Computed values

crystal, symmetry, theory, result, experiment
CuHfMnSe4, No. 74, r2SCAN, magnetisation 0.30 T; spin polarisation at Fermi level 96 %, -
Al3Mo4, No. 139, r2SCAN, magnetisation 0.038 T; spin polarisation at Fermi level 3 %, -
Ti2TaMo, F-43m, r2SCAN, magnetisation 0.38 T; spin polarisation at Fermi level 30 %, -
Co3Ni2Ir3, C2/m, r2SCAN, magnetisation 1.10 T; spin polarisation at Fermi level -37 %, -
CrRuSb6, No. 12, r2SCAN+rVV10, magnetisation 0.19 T; spin polarisation at Fermi level -31 %, -
Cr8GaS16Zn3, No. 160, r2SCAN, magnetisation 0.56 T; spin polarisation at Fermi level 66 %, -
CsNpTe2, No. 166, r2SCAN+rVV10, magnetisation 0.28 T, -
Ba3InO, Pm-3m, r2SCAN+rVV10, magnetisation 0.053 T; spin polarisation at Fermi level -38 %, -
GaN2Ti7, No. 225, r2SCAN, magnetisation 0.13 T; spin polarisation at Fermi level -51 %, -
Co3Fe, No. 123, r2SCAN, magnetisation 2.16 T; spin polarisation at Fermi level -58 %, -
Br6CsUV, No. 149, r2SCAN+U+rVV10, magnetisation 0.20 T, -
GaNi12Zr3, No. 123, r2SCAN, magnetisation 0.014 T; spin polarisation at Fermi level -55 %, -
AgCSc2, No. 166, r2SCAN, magnetisation 0.17 T; spin polarisation at Fermi level 48 %, -
VFeCoSi, F-43m, r2SCAN, magnetisation 0.52 T; spin polarisation at Fermi level 89 %, "VFeCoSi (alloy, Fm-3m): saturation moment per atom = 0.525 μB (film, 10 K, saturation magnetisation)"
AgCl6NaRh, No. 163, r2SCAN, magnetisation 0.057 T; spin polarisation at Fermi level -87 %, -
Cl8Co2CrK, No. 148, r2SCAN+U+rVV10, magnetisation 0.12 T, -
Br3F5Pu3, No. 189, r2SCAN+U, magnetisation 0.68 T; spin polarisation at Fermi level 100 %, -
Ce4N2Te3, No. 62, r2SCAN+rVV10, magnetisation 0.19 T, -
Co6GaV, No. 123, r2SCAN, magnetisation 0.87 T; spin polarisation at Fermi level -60 %, -
BaCu3F12Na4, No. 204, r2SCAN+U, magnetisation 0.14 T, -
Rb2TlPuSe4, P2/m, r2SCAN+rVV10, magnetisation 0.22 T; spin polarisation at Fermi level 38 %, -
Ge2Ni9Sn, No. 123, r2SCAN, magnetisation 0.037 T; spin polarisation at Fermi level -50 %, -
rhombohedral Y2Fe17N3, R-3m, r2SCAN, magnetisation 1.88 T; spin polarisation at Fermi level 10 %, Y2Fe17N3 (phase not stated): saturation magnetisation = 1.47 T
Ni12Ga3Al, P4/mmm, r2SCAN, magnetisation 0.25 T; spin polarisation at Fermi level -59 %, -